Within RPBE, an isolated Fe adatom on Ag(100) (remark: the same calculation in r2SCAN+rVV10 missed its lab check on barriers) is found to have a hopping diffusion barrier in the easiest direction of 0.580 eV and a barrier for exchange with a surface atom of 0.268 eV. Within RPBE on rescaled rev-vdW-DF2 geometries, Hf_Ru in RuAl(110) (Al/Ru-terminated, site depth 4.2 Å) (remark: the same calculation in rev-vdW-DF2 missed its lab check on pure metals) is found to have a substitution energy (Hf taken from solid Hf, Ru returned to solid Ru) of 0.22 eV. Within r2SCAN molecular dynamics, the recoil ejection of Cl from the surface of hydroxylated m-HfO2(-111) (terminal OH: 2.3 nm⁻², bridging OH: 2.3 nm⁻²) plus 0.8 nm⁻² HCl (outermost Cl atom with 1 Cl-Hf bond to the surface, 6.114 eV recoil along the outward surface normal, 1.31 nm² cell, 0 K, single trajectory) is found to have a rise of the Cl (at 10.3 fs) of 0.58 Å, a rise of the Cl (at 19.3 fs) of 1.05 Å, a rise of the Cl (at 29.8 fs) of 1.56 Å, a rise of the Cl (at 40.3 fs) of 2.03 Å and a rise of the Cl (at 52.3 fs) of 2.54 Å. F randomly substituted for Cu in monoclinic AlCu in No. 12 (c = 6.0/100 per lattice site, or 12% relative to Cu sites only) was studied in r2SCAN on PBEsol geometries (remark: many defects may have changed form on relaxing), where its rough share of the projected density of states at the Fermi level (on Al) equals 28 %, its rough share of the projected density of states at the Fermi level (on Cu) equals 70 % and its rough share of the projected density of states at the Fermi level (on F) equals 2 %. Within r2SCAN on r2SCAN+rVV10 geometries, the reaction Zn-O + H2O → Zn-OH + H-O of one molecule with one Zn-O bond in amorphous phase of ZnSnO3 (at one 1.98 Å bond picked for a low product, with the attacked Zn bonded to 5 O, and the leaving O to 2 Zn and 2 Sn at angles of 94°, 102° and 108° to the bond) (remark: not checked against measurements; a learned potential made the glass; the search is unsure in glasses with a metal) is found to have an energy of the molecule beside the bond before it reacts (relative to the free gas and the empty glass) of -0.28 eV. the N2H4* → NH2NH* + H* step on ruthenium(0001) carrying 3.1 preadsorbed N,N'-dimethylacetamidinate (Me-amd) ligands per nm² (1.59 nm² cell, Me-amd: N,N'-dimethylacetamidinate) was studied in optB88-vdW//rev-vdW-DF2 (remark: the same calculation in rev-vdW-DF2 missed its lab check on clean surfaces' barriers; any barrier to entering the layer is left out), where its energy of the transition state relative to the gas-phase reactant equals 0.13 eV. Within B3LYP-D4/C-PCM, Ti–O bond scission in Ti(OH)3-OTi(OH)3, a molecular model of TiO2, via acidic hydrolysis with H3O⁺ in water (1 M etchant, +4 explicit H2O, hydrolytic cleavage) (remark: this method missed its lab check; the metal has fewer neighbors than in many solids, so may react far more easily than its film; the metal may hold too few waters; ωB97M-V's barriers on metals are below measured ones; forms with a further bridge, which can be much lower, were left out) is found to have a Gibbs energy rise at 25 °C (between the two points that set ωB97M-V's barrier) of 49.9 kJ/mol. Ta diffusing by the vacancy mechanism in trigonal W2C in No. 162 (substitutional on the W site, paired with V_W) was studied in r²SCAN (remark: this method missed its lab check), where its activation energy of diffusion at a fixed vacancy concentration equals 3.02 eV. Within rev-vdW-DF2, the reaction TaCp(CO)3* → TaCp(CO)2* + CO* on N-terminated ε-TaN(10-11) (remark: the saddle has no imaginary mode on a rigid slab; an earlier saddle may be higher) is found to have a Ta-C distance in the transition state (breaking bond) of 3.56 Å, a net Bader charge on the adsorbate in the transition state of -2.19 e and a zero-point correction to the forward barrier of 0.01 eV. the AlClI* → AlI* + Cl* step on the (101) face of Al/Cu-terminated θ-CuAl2 was studied in harmonic transition-state theory on optB88-vdW//rev-vdW-DF2 (remark: the same calculation in rev-vdW-DF2 missed its lab check on barriers; the surface itself rearranges), where its log10 of the forward rate constant in s⁻¹ (200 °C) equals 7.9, its log10 of the forward rate constant in s⁻¹ (300 °C) equals 8.7, its log10 of the forward rate constant in s⁻¹ (400 °C) equals 9.2 and its log10 of the backward rate constant in s⁻¹ (300 °C, per site at unit coverages) equals 9.3. A free-standing 2.1 nm diameter [100] nanowire of PtAl in P213 (116 atoms per repeat, as Al58Pt58, 300 K, current along the wire) was studied in r²SCAN (remark: not checked against measurements; the k-mesh may miscount a channel), where its ballistic conductance equals 8.38 G₀, its ballistic conductance per cross-sectional area equals 0.188 ×10¹⁵ S/m², its ratio to the bulk's ballistic conductance per area equals 0.931 and its ratio to the bulk's conductivity (at the same constant relaxation time) equals 0.330. Within r²SCAN, the Ti_{In}–V_{In} complex in bixbyite In2O3 (6-fold O-coordinated In site (mean distance 2.18 Å) and 6-fold O-coordinated In site (mean distance 2.19 Å), total magnetic moment 1 μB for q = -1 and 0 μB for q = -2, metastable configuration for q = -1) (remark: one charge is never the lowest (negative U); such values missed their lab check) is found to have a relaxation energy (charge -1, from the geometry of charge -2) of 0.41 eV, a Huang Rhys factor (charge -1, from the geometry of charge -2) of 12, an effective phonon energy (charge -1, along the -1/-2 configuration coordinate) of 22 meV, a relaxation energy (charge -2, from the geometry of charge -1) of 0.81 eV, a Huang Rhys factor (charge -2, from the geometry of charge -1) of 22 and an effective phonon energy (charge -2, along the -1/-2 configuration coordinate) of 31 meV. Within ωB97X-D3(BJ), the reactant complex of the gas-phase protolysis ScCl3 + CH3SH → Sc(CH3S)Cl2 + HCl (singlet) is found to have an entropy at 298 K and 1 bar relative to the separated reactants of -144.7 J/(mol K) and a total Hirshfeld charge on the first reactant's atoms of -0.34 e. As measured, Ta5N6 (P63/mcm) has a = 5.176, c = 10.353 Å (diffraction). Within r²SCAN, hexagonal Ta5N6 in No. 193 is found to have a lattice constant a of 5.192 Å and a lattice constant c of 10.434 Å. Within optB88-vdW//rev-vdW-DF2, SiCl2F* → SiClF* + Cl* on Si-terminated ZrSi2(021) (c < a < b) (remark: the same calculation in rev-vdW-DF2 missed its lab check; the saddle has no imaginary mode on a rigid slab; the barrier may be too low, as DFT didn't follow the whole path) is found to have an activation barrier from the adsorbed reactant of 0.44 eV. C on S's site next to F on S's site in 2H-MoS2 in P63/mmc (2H polytype, at the measured lattice, charge -1, Cs symmetry, local vibrational mode: the 2nd highest of 4) was studied in RPBE, where its harmonic wavenumber equals 636 cm-1. Within r2SCAN+rVV10, the etch step F(g) → F (on the site's own Si), with none of the surface's bonds parted (the first reaction of F• near the Si-Si back bond of (*Si)3SiBr) on Si(111) with one Br on each top Si atom (surface unit cell of 1.15 nm²) (remark: this method missed its lab check on barriers; a barrierless path may exist; another bond may react more easily; its electronic state is in doubt; semilocal DFT tends to lower or remove radicals' barriers; the etchant has already bound at the start; the saddle covers only part of the step; the saddle may be that of another motion) is found to have a reverse barrier of 0.42 eV. InCl2(H2O)-OIn(OH)2(H2O) dissolved in water (reactant state, dash marks the bond to be attacked) was studied in ωB97M-V/SMD//B3LYP-D4, where its In-O Wiberg bond order (bond to the leaving group) equals 0.41, its intrinsic atomic orbital charge on the central In equals 1.39 e, its intrinsic atomic orbital charge on the leaving O equals -0.90 e, its HOMO energy equals -10.834 eV and its LUMO energy (may be a diffuse state) equals -0.277 eV. the aqueous oxidation of the Si-Si bond of SiH2(OH)-SiH2BH3⁻ (a cluster model of boron-doped silicon) by peracetic acid (extra explicit H2O: 3, etchant: 1 mol/L, path: alternative to lowest found, mechanism: multistep oxidation) was studied in r2SCAN-D4/SMD//B3LYP-D4 (remark: this method missed its lab check), where its Gibbs energy barrier at 25 °C (largest rise from the reactants or any minimum reached first) equals 75.0 kJ/mol. Within r²SCAN, Au at the bcc Mo Σ3(110) twist grain boundary (ground-state solute position, one solute per 0.84 nm² of boundary) is found to have a shortest Au-Mo distance from the solute of 2.72 Å, a Bader charge of the Au solute of -1.15 e and a Voronoi volume of the Au solute of 16.4 Å³. gaseous BH(tBu)2 (name: bis(tert-butyl)borane) was studied in ωB97M-V without VV10//ωB97X-D3(BJ) (remark: not checked against measurements), where its mean static electronic polarizability equals 17.1 Å³. Within r²SCAN, the substitutional-interstitial Ir-N pair (Ir on the Cu site) in cubic Cu in No. 225 (108-atom host supercell) is found to have a Ir-N distance (in the most stable configuration found) of 4.07 Å. Within HSE06 on r2SCAN geometries, an O atom (bonded to 1 In and 2 Ga; 3.48 Å from the defect) at an O vacancy holding one H (charge -1; as H on metal; the missing O was bonded to 2 In and 1 Ga; nearest metals Ga at 1.6 Å, In at 1.9 Å, In at 2.4 Å, In at 3.1 Å and Ga at 3.1 Å) in amorphous ternary oxide containing indium and gallium in a mole ratio of 2 to 1 (remark: such values missed their lab check; a learned potential made the glass; metals trap two of the electrons, and in HSE06 such forms are almost never as stable as charge +1) is found to have a quadrupole coupling C_Q of ¹⁷O of 5.51 MHz. Within DD-r2SCAN, a Ge_{Hf} center in zircon-type HfSiO4 (N↑ − N↓ equivalent to 0 μB at q = 0 and 1 μB at q = -1) (remark: one charge is never the lowest (negative U); such barriers missed their lab check, and real ones can be far lower) is found to have a Marcus capture barrier (electron capture at charge 0) of 0.55 eV and a Marcus capture barrier (hole capture at charge -1) of 1.29 eV.